Calculated properties

PET-OMat-S (machine-learned potential) predicts that Nb2Mo3Co3 (space group Amm2) has a formation energy per atom of 0.18 eV per atom. When ScN (Fm-3m) is measured, the formation enthalpy is -284.5 kJ/mol (single crystal, 298 K). RPBE gives layered hexagonal ScN a formation energy per atom of -1.92 eV per atom. MACE-MPA-0 (machine-learned potential) predicts that SrAl2TiO6 (space group R32) has a formation energy per atom of -2.93 eV per atom. SevenNet-0 (machine-learned potential) gives ScAlN2 (space group P3m1) a formation energy per atom of -1.49 eV per atom. PBE gives CaTa2O6 (space group P4_2/mnm) (remark: doubtful: it includes the strain energy of another functional's geometry) a formation energy per atom of -2.94 eV per atom. r2SCAN gives TaNb2W3 (space group P1) a formation energy per atom of -0.07 eV per atom. r2SCAN predicts that BaAl2ZrO6 (space group R32) has a formation energy per atom of -3.21 eV per atom. PBE+U predicts that Na3VF7 (space group P4/mbm) has a formation energy per atom of -2.98 eV per atom. PBE+U predicts that EuPd3P (space group P4/nmm) has a formation energy per atom of -0.80 eV per atom. PET-OMAD-S (machine-learned potential) gives YSc2In3N6 (space group I4mm) a formation energy per atom of -0.89 eV per atom. r2SCAN gives GaAlNAs (space group Pmm2) a formation energy per atom of -0.47 eV per atom. revTPSS gives NaLiS2 (space group P6_3/mmc) a formation energy per atom of -0.95 eV per atom. PBEsol gives SMoO6 (space group P2_1/m) a formation energy per atom of -1.23 eV per atom. optB88-vdW gives SnPtSe4 (space group P-3m1) a formation energy per atom of -0.32 eV per atom. PW91 gives MgSiN2 (space group R-3m) (remark: doubtful: it includes the strain energy of another functional's geometry) a formation energy per atom of -0.88 eV per atom. SevenNet-l3i5 (machine-learned potential) gives Ti2TaAg3 (space group P4/mmm) a formation energy per atom of 0.17 eV per atom. PBE gives Fe3Co2Mn (space group Cmmm) a formation energy per atom of 0.01 eV per atom. r2SCAN gives quaternary Heusler MnFeCoGe (remark: doubtful: it includes the strain energy of another functional's geometry) a formation energy per atom of -0.11 eV per atom. PBE gives ScSr2VO6 (space group P4/mmm) a formation energy per atom of -2.87 eV per atom. Measurements on Cs2O (R-3m) find a formation enthalpy of -345.9 kJ/mol (298 K, thermochemical tables). SevenNet-l3i5+D3(BJ) (machine-learned potential) gives Cs2O (space group Pnnm) (remark: doubtful: it relaxed to a cell whose proportions differ from the given one's by over 8%) a formation energy per atom of -1.04 eV per atom. MACE-MPA-0+D3(BJ) (machine-learned potential) gives KLiTa2O6 (space group Cmmm) a formation energy per atom of -2.82 eV per atom. Experimentally, GeSb4Te7 (P-3m1) has a formation enthalpy of -135.32 kJ/mol (layered tetradymite-like, 298 K, silver-saturated, extrapolated from 455-505 K, EMF of galvanic cells). PET-MAD-S 1.6 (machine-learned potential) gives trigonal GeSb4Te7 (remark: doubtful: it includes the strain energy of another functional's geometry) a formation energy per atom of -0.12 eV per atom. PET-MAD-S 1.6 (machine-learned potential) predicts that RuMoN2 (space group R-3m) has a formation energy per atom of 0.24 eV per atom. SCAN gives Sr2ZrRuO6 (space group I4/m) (remark: doubtful: it includes the strain energy of another functional's geometry) a formation energy per atom of -2.85 eV per atom.